| Formula | Symmetry | Method | Result | experiment |
|---|---|---|---|---|
| KNO2 | Cm | r²SCAN+rVV10 | volume per atom 17.2 Å³ per atom | volume 18.41 Å³/atom (diffraction) |
| AcLaCl4F2 | P-6m2 | r²SCAN+rVV10 | maximum phonon frequency ω_max at the Gamma point (no NAC) 353 1/cm; wavenumber of the most intense Raman band in the 120–400 cm⁻¹ region 222 1/cm; differential Raman cross-section per unit volume of the most intense peak between 120 and 400 cm⁻¹ 97.0 10⁻⁹ per cm and steradian; total Raman scattering efficiency in the 120–400 cm⁻¹ range (excluding LO modes) 173.0 10⁻⁹ per cm and steradian; integrated intensity of the strongest Raman peak between 120 and 400 cm⁻¹ relative to the whole spectrum 56 % | - |
| H3BO3 | R-3 | r²SCAN+rVV10 | volume per atom 8.9 Å³ per atom | H3BO3 (P32): volume 9.79 Å³/atom (297 K, diffraction) |
| AuCs2F | Cmcm | r²SCAN+rVV10 | volume per atom 32.7 Å³ per atom | - |